r2SCAN run on tetragonal KCl3 (P4/mmm) finished: volume per atom = 32 A^3/atom
r2SCAN run on BaGdAuSe3 (Cmcm) finished: volume per atom = 27 A^3/atom; vs measured: volume = 26.25 Å³/atom (diffraction)
r2SCAN run on L21 ScCu2Al finished: volume per atom = 15 A^3/atom
r2SCAN run on monoclinic KSb5O12 (Cm) finished: volume per atom = 15 A^3/atom
HSE06 run on Ba6Ho3AlO12 (P2/c) finished: volume per atom = 17 A^3/atom
r2SCAN+rVV10 run on orthorhombic Na2CrN2 (I2_12_12_1) finished: volume per atom = 13 A^3/atom
r2SCAN+rVV10 run on orthorhombic RbF·H2O (Imm2) finished: volume per atom = 15 A^3/atom
PBE run on cubic V4Mo3Sn (Im-3m) finished: volume per atom = 15 A^3/atom